L12 Cu3Pt | GGA-PBEsol | single-crystal elastic constant C44: 97.46 GPa | νH: 0.353 | vL (polycrystal): 4.685 km s⁻¹ | S-wave velocity of the polycrystalline material: 2.233 km s⁻¹ | Debye characteristic temperature from elastic data: 323.6 K
Mg3Bi2 (P-3m1), on the lattice of Mg3Sb2 | GGA-PBEsol (remark: doubtful) | single-crystal elastic constant C44: 21.64 GPa | νH: 0.330 | vL (polycrystal): 3.546 km s⁻¹ | S-wave velocity of the polycrystalline material: 1.787 km s⁻¹ | Debye characteristic temperature from elastic data: 201.8 K; vs observed: unstrained Mg3Bi2 (P-3m1): longitudinal speed of sound = 3.12 km/s (polycrystal, resonant ultrasound spectroscopy), transverse speed of sound = 1.52 km/s, Debye temperature = 175 K (single crystal, calorimetric, T^3 term of low-temperature heat capacity)